## monoclinic Bi4O4I3Br in Pm, monoclinic
DFT (r2SCAN) results
enthalpy of formation: -1.08 eV atom⁻¹

## orthorhombic NiCu2 in Immm, orthorhombic
DFT (PBEsol) results
enthalpy of formation: 0.02 eV atom⁻¹

## PtAl in P4/mmm
PET-OMat-S (machine-learned potential) results
enthalpy of formation: -0.94 eV atom⁻¹
experimental value: PtAl (P213): formation enthalpy -199.9 kJ/mol (quoted from the de Boer and Pretorius compilations)

## orthorhombic MgTa2O6 in Amm2, orthorhombic
DFT (r2SCAN) results
enthalpy of formation: -2.90 eV atom⁻¹

## TiSeTe in R3m
PBE+D3(BJ) results
enthalpy of formation: -0.79 eV atom⁻¹

## monoclinic Sc2InAl3Mg3O12 in Cm, monoclinic
DFT (PBEsol) results
enthalpy of formation: -2.96 eV atom⁻¹

## tetragonal Zn8Se3STe4 in I-4m2, tetragonal
PBE+D4 results
enthalpy of formation: -0.57 eV atom⁻¹

## monoclinic ordered SnS0.25Se1.75 in Pm, monoclinic
PET-OMAD-S+D3(BJ) (machine-learned potential) results
enthalpy of formation: -0.39 eV atom⁻¹

## monoclinic Ge4BiSb3Te10 in Pm, monoclinic
DFT (PBE) results
enthalpy of formation: -0.09 eV atom⁻¹

## tetragonal TiCoNiAl in P4mm, tetragonal
DFT (PBE) results
enthalpy of formation: -0.52 eV atom⁻¹

## trigonal SnSi5 in P3m1, trigonal
PET-OMAD-S (machine-learned potential) results
enthalpy of formation: 0.10 eV atom⁻¹

## SnPtS4 in P2/m, sheet, 1 layer
optB86b-vdW results
remark: doubtful: it includes the strain energy of another functional's geometry
enthalpy of formation: -0.47 eV atom⁻¹

## orthorhombic GeSe, isolated sheet, layer count 1
DFT (PBEsol) results
remark: doubtful: it includes the strain energy of another functional's geometry
enthalpy of formation: -0.16 eV atom⁻¹

## monoclinic Sn3Ge8Si3 in Cm, monoclinic
DFT (PBE) results
enthalpy of formation: 0.07 eV atom⁻¹

## trigonal B3N2P in P3m1, trigonal
MACE-MPA-0 (machine-learned potential) results
enthalpy of formation: -0.52 eV atom⁻¹

## cubic ordered SrSe0.75S0.25 in Pm-3m, cubic
DFT (PBEsol) results
enthalpy of formation: -2.09 eV atom⁻¹

## tetragonal Ba3GeO5 in I4/mcm, tetragonal
DFT (PBEsol) results
enthalpy of formation: -2.56 eV atom⁻¹

## rhombohedral Pb5S3SeTe in R3m, rhombohedral
DFT (PBE) results
remark: doubtful: it includes the strain energy of another functional's geometry
enthalpy of formation: -0.51 eV atom⁻¹

## orthorhombic TaVO5 in Pnma, orthorhombic
DFT (r2SCAN) results
enthalpy of formation: -2.86 eV atom⁻¹

## orthorhombic CdAl2S2O2 in Imma, orthorhombic
MACE-MPA-0 (machine-learned potential) results
enthalpy of formation: -1.61 eV atom⁻¹

## monoclinic Ga2HfMoO8 in Cm, monoclinic
WC results
remark: doubtful: it includes the strain energy of another functional's geometry
enthalpy of formation: -2.24 eV atom⁻¹

## tetragonal Na2Li4CdCl8 in I4/mmm, tetragonal
DFT (r2SCAN) results
remark: doubtful: it includes the strain energy of another functional's geometry
enthalpy of formation: -1.91 eV atom⁻¹

## Ga5PAs2Sb2 in Imm2
DFT (PBE) results
enthalpy of formation: -0.26 eV atom⁻¹

## TiWO5 in Pmn21
DFT (r2SCAN) results
enthalpy of formation: -2.65 eV atom⁻¹